Computed values

GaAlN2 (P4/mmm), +3% uniaxial strain along [100] | r²SCAN | mean atomic volume 9.0 A^3/atom
orthorhombic In4NP2As (Pmm2) | HSE | bulk modulus K 76 GPa
orthorhombic Ti3NbCN3 (Pmm2), on the lattice of Ti3VCN3 | TM | calculated energy band gap 0.00 eV
Na2HgO2 (I4/mmm), -1.5% uniaxial strain along [100] | PBEsol+D3 | mean atomic volume 14.5 A^3/atom; vs experiment: unstrained Na2HgO2 (I4/mmm): volume = 15.49 Å³/atom (diffraction)
hexagonal Ti2RuMoN4 (P-6m2), on the lattice of Ti2NbMoN4 | HSE | calculated energy band gap 0.00 eV
orthorhombic ZnHg2Te3 (I2_12_12_1) | rVV10 (remark: doubtful: it includes the strain energy of another functional's geometry) | energy of mixing ΔE_mix (reference states: ZnTe and HgTe, both in space group P6422) 8.564 meV/atom
tetragonal Ru2AgCu5 (P4/mmm) | MS1 | mean atomic volume 12.7 A^3/atom
tetragonal ZrNi2Si2 (I4/mmm), -2.25% biaxial strain in the (110) plane, other dimensions held | HSE12s | electronic density of states near the Fermi level (within about 0.2 eV) 0.324 states/eV per atom | strain energy 20.07 meV/atom | direction-averaged in-plane stress σip (positive for tension) -11.24 GPa
cubic HfFe5 (F-43m), at 7.5 GPa | r²SCAN | a 6.747 Å | ρ_calc 9.897 g/cm3 | average nearest-neighbor distance 2.517 Å | distance from hafnium to the closest atom in its first coordination shell 2.798 Å | distance from hafnium to the furthest atom in its first coordination sphere 2.922 Å | (V − V0)/V0 -3.921 %
Nb3AsP2 (Fdd2) | r2SCAN+SOC | E_f -0.99 eV/atom
τ-MnAl (P4/mmm), +1% uniaxial strain along [100] | HISS (remark: doubtful) | strain energy 0.916 meV/atom | uniaxial stress (+ tensile, − compressive) 1.645 GPa
tetragonal TaAl (I4_1/amd) | PET-MAD-S 1.6 (machine-learned potential) | E_f -0.28 eV/atom; vs experiment: TaAl (phase not stated): formation enthalpy = -19.2 kcal/mol (298 K)